Simulation summary

LaPd2Ga (space group R-3m) was studied in SCAN+rVV10, where its density of electronic states g(E) within roughly 0.2 eV on either side of the Fermi level equals 0.511 states/eV per atom and its mean Fermi velocity ⟨v_F⟩ equals 5.810 10⁵ m/s.
orthorhombic MoRuRhPt (space group Pmmm, orthorhombic) was studied in PBEsol, where its VRH Poisson's ratio equals 0.264, its polycrystalline longitudinal elastic wave velocity v_l equals 6.149 km/s, its transverse elastic wave velocity in the polycrystal equals 3.483 km/s and its Debye temperature derived from elastic moduli equals 476.9 K.
α-quartz SiO₂ (space group P3₂21, trigonal) (at 3 GPa) was studied in PET-OMAD-S (machine-learned potential) (remark: without LO-TO splitting), where its highest phonon wavenumber at q = 0 (without LO–TO splitting) equals 1115 cm^-1. In experiments on SiO2 (P3221) at ambient pressure, the highest zone-centre phonon is 1157 cm⁻¹ (1.5 K, infrared reflectivity fit).
Within vdW-DF-cx, rhombohedral KBrCl₂ (space group R3̄m, rhombohedral) is found to have a Debye temperature derived from elastic moduli of 156.6 K.